Formula & Symmetry & Case & Functional & Remark & Result & experimental value \\
\hline
hexagonal SbTe & P63/mmc & optimized from the NiAs prototype & LDA (VWN) & - & calculated band gap 0.00 eV & - \\
Cd2Hg2Cl3I5 & Pmm2 & - & PET-OMAD-S+D3(BJ) (machine-learned potential) & doubtful: it relaxed to a cell whose proportions differ from the given one's by over 8%; without LO-TO splitting & maximum zone-center phonon frequency (no LO-TO splitting) 271 cm^-1 & - \\
cubic AlGa3P4 & P-43m & (001) plane strained biaxially by +1.2% & DFT (PBEsol) & - & average electron effective mass 0.31 m_e & - \\
trigonal CaCd2As2 & P-3m1 & (0001) plane strained biaxially by -0.5% & PBEsol+D3 & - & softest optical mode frequency at q = 0 (negative if unstable) 71.56 cm^-1 & - \\
trigonal Hf2TiCN2 & P3m1 & (11-20) plane strained biaxially by +0.5% & SevenNet-l3i5 (machine-learned potential) & - & ΔE vs. the undeformed cell 0.729 meV/atom; avg. in-plane stress (+ = tension) 2.042 GPa & - \\
rhombohedral Nb4VN5 & R-3m & - & PET-OMat-S (machine-learned potential) & - & VRH shear modulus G 92.67 GPa; E_Hill 250.1 GPa; elastic constant C11 396.9 GPa; elastic constant C12 180.9 GPa; elastic constant C13 245.8 GPa; elastic constant C33 350.1 GPa & - \\
orthorhombic LaSbN2Cl2 & Pmm2 & - & PBE+D3(BJ) & - & heat of formation -0.72 eV per atom & - \\
tetragonal Hf4NbN5 & I4/mmm & - & DFT (PBEsol) & doubtful: it includes the strain energy of another functional's geometry & heat of formation -1.80 eV per atom & - \\
monoclinic In4BP5 & Cm & - & LAK & - & average electron effective mass 0.35 m_e & - \\
β-Zr2N2S & - & +2.25% [1-100]/[11-20] shear strain & r2SCAN meta-GGA & - & reciprocal of the direction-averaged inverse hole effective mass 0.481 m_e; ΔE vs. the undeformed cell 1.514 meV/atom; shear stress 1.481 GPa & - \\
PtSeTe & P3m1 & - & PW91 & - & V/N 23.3 Å³ per atom & - \\
PbPdF4 & I4/mcm & - & DFT (PBEsol) & doubtful & reciprocal of the direction-averaged inverse hole effective mass 3.944 m_e & - \\
hcp Ti & - & (0001) plane strained biaxially by -1% & GFN1-xTB (tight binding) & without LO-TO splitting & maximum zone-center phonon frequency (no LO-TO splitting) 303 cm^-1 & - \\
HfSnO4 & Cmmm & +1.6% biaxial strain in the (100) plane & AM05 & - & average electron effective mass 0.30 m_e & - \\
monoclinic AuZn4Al5 & Cm & - & SCAN & doubtful: it includes the strain energy of another functional's geometry & heat of formation -0.06 eV per atom & - \\
SrPbAsI & Pmm2 & - & rev-vdW-DF2 & doubtful: the gap is so narrow that the bands may be crossed or inverted & calculated Eg^dir 1.019 eV & - \\
cubic Na2TaNbO6 & Fm-3m & - & HSE06@PBE & - & calculated band gap 3.75 eV & - \\
diamond-cubic Ge & Fd-3m & - & revTPSS & - & V/N 21.6 Å³ per atom & volume 22.64 Å³/atom (298 K, diffraction) \\
ScGe2SbS5 & - & atomically thin sheet, under an in-plane biaxial strain of +2% & DFT (PBEsol) & doubtful & electron affinity (EA) 5.83 eV & - \\
rhombohedral SnBeSe2 & R-3m & - & DFT (PBEsol) & - & near-Fermi-level density of states (DOS, window half-width ≈ 0.2 eV) 0.197 states/eV per atom; Fermi-surface average of vF 5.404 10⁵ m/s & - \\
beta-Si3N4 & P63/m & +1.5% biaxial strain in the (11-20) plane & PBE+D3(BJ) & - & average electron effective mass 0.50 m_e & Si3N4 (amorphous): electron mass 0.5 m_e (film, approximate value) \\
hexagonal In2GaAlO6 & P-6m2 & (0001) plane strained biaxially by +3.6% & PBE+D3(BJ) & - & V/N 12.1 Å³ per atom & - \\
orthorhombic Rb2MoPAs & Immm & - & SevenNet-0 (machine-learned potential) & - & V/N 27.0 Å³ per atom & - \\
Ga3AlN4 & P-43m & +0.8% biaxial strain in the (001) plane & DFT (PBEsol) & - & density 5.407 g/cm³; mean nearest-neighbor separation 1.919 Å; minimum first-shell distance around N 1.900 Å; longest N–X distance (X = first-shell neighbor) 1.952 Å; lattice strain perpendicular to the (001) planes -0.883 % & - \\